DFT results

r2SCAN meta-GGA predicts that monoclinic Ni$_2$Cu$_5$O$_7$ [C2/m] has a volume of 9.8 Å³ per atom.

r2SCAN meta-GGA gives BiPO4 [P21/m] a bulk modulus of 61 GPa. As measured, BiPO4 (P21/c) has a bulk modulus of 117 GPa (high-pressure powder X-ray diffraction).

r2SCAN+rVV10 predicts that tetragonal AuKCs$_2$F$_6$ [P4/mmm] has a volume of 20.0 Å³ per atom.

DFT (PBE) predicts that orthorhombic TlAu$_3$K$_2$ [Pmma] has a magnetic moment of 0.00 μB per atom.

r2SCAN+rVV10 gives Ca2PdSb [Fm-3m] a magnetic moment of 0.00 μB per atom.

r2SCAN+U predicts that orthorhombic ReMnBr$_6$ [Pnnm] has a volume of 31.8 Å³ per atom.

r2SCAN meta-GGA gives hexagonal Cr$_2$TiHfGe$_2$ [P-62m] a largest atomic moment of 2.42 μB, a magnetisation of 0.46 T and a size of the spin polarisation at Fermi level of 18 %.

r2SCAN+D4 predicts that AlCl3 [P21/c, #14] has a magnetic moment of 0.00 μB per atom.

r2SCAN meta-GGA predicts that rhombohedral Co$_3$Li$_8$S$_8$ [R3m] (remark: the magnetic order is undecided) has a magnetic moment of 0.00 μB per atom.

r2SCAN meta-GGA gives Sr4Ta2O9 [P-3m1] a density of 6.21 g/cm³, an energy above competing phases of 56 meV/atom and a cohesive energy of 6.46 eV/atom.

r2SCAN meta-GGA gives HfZr3Ir4Sb4 [P-43m] a density of 11.22 g/cm³, an energy above competing phases of 0 meV/atom and a cohesive energy of 6.27 eV/atom.

r2SCAN+U predicts that orthorhombic VBe$_2$F$_7$ [Imma] has a volume of 23.3 Å³ per atom.

r2SCAN+U predicts that orthorhombic MoSmO$_3$ [Pnma] has a density of 7.62 g/cm³ and an energy above competing phases of -47 meV/atom.

r2SCAN+U gives monoclinic MnNaSi$_2$O$_6$ [C2/c] a density of 3.59 g/cm³ and an energy above competing phases of -15 meV/atom. Measurements on MnNaSi2O6 (C2/c) find a density of 3.51 g/cm³ (clinopyroxene).

DFT (PBE) predicts that NiAs-type TiSb has a shear modulus of 45 GPa and a Young's modulus of 116 GPa.

HSE06 hybrid DFT predicts that rhombohedral Al$_2$CaP$_2$ [R-3m] has a calculated least direct gap of 2.38 eV, a density of 2.43 g/cm³ and an energy above competing phases of 22 meV/atom.

r2SCAN meta-GGA gives cubic MgRbH$_3$ [Pm-3m] a bulk modulus of 36 GPa.

r2SCAN+U gives tetragonal MnTlKCl$_6$ [I-4] a calculated least direct gap of 0.91 eV.

DFT (PBE) predicts that hexagonal PdBaSe [P6$_3$/mmc] has a formation energy of -1.26 eV per atom.

r2SCAN meta-GGA predicts that tetragonal TcClF$_3$ [P-4n2] has a largest atomic moment of 1.48 μB, a magnetisation of 0.00 T and a lead of parallel spins over the best other order of -54 meV per magnetic atom.

r2SCAN meta-GGA predicts that PtGaAl [Cmce] has a density of 9.62 g/cm³, an energy above competing phases of 41 meV/atom, a cohesive energy of 4.81 eV/atom and a states at Fermi level of 0.33 per eV per atom.

r2SCAN+rVV10 predicts that orthorhombic CdBiS$_2$Cl [Pnma] has a volume of 23.6 Å³ per atom. As measured, it has a volume of 23.76 Å³/atom (293 K, diffraction).

HSE06 hybrid DFT gives cubic AlLuF$_6$ [Fm-3m] a formation energy of -3.99 eV per atom.

r2SCAN meta-GGA gives Sc12Co4Ru3 [Immm] a volume of 18.8 Å³ per atom.

r2SCAN meta-GGA gives hexagonal W$_2$TiC$_3$ [P6$_3$/mmc] a density of 12.14 g/cm³, a cohesive energy of 7.57 eV/atom and a states at Fermi level of 0.231 per eV per atom.

r2SCAN meta-GGA predicts that Li3CoH6 [Fm-3m] (no spin) has a calculated least direct gap of 2.83 eV.

r2SCAN+rVV10 predicts that KSn2Br5 [I4/mcm] has a density of 4.56 g/cm³, an energy above competing phases of -15 meV/atom and a cohesive energy of 3.05 eV/atom.

r2SCAN meta-GGA predicts that trigonal IrSc$_2$O$_6$ [P-31m] has a volume of 11.2 Å³ per atom.

r2SCAN meta-GGA predicts that monoclinic CuP$_2$O$_6$ [C2/c] has a volume of 12.5 Å³ per atom.

r2SCAN meta-GGA predicts that tetragonal Ru$_2$LaAs$_2$ [I4/mmm] (non-spin-polarized) has a volume of 19.1 Å³ per atom.

r2SCAN meta-GGA gives tetragonal PbRh$_2$BaSb [I4mm] a magnetic moment of 0.00 μB per atom.

r2SCAN meta-GGA gives tetragonal FeS [P4$_2$/mmc] a largest atomic moment of 2.98 μB, a magnetisation of 0.00 T and a lead of parallel spins over the best other order of -432.7 meV per magnetic atom. In the lab, FeS (hexagonal) shows an ordered moment of 4 μB (for Fe, neutron diffraction).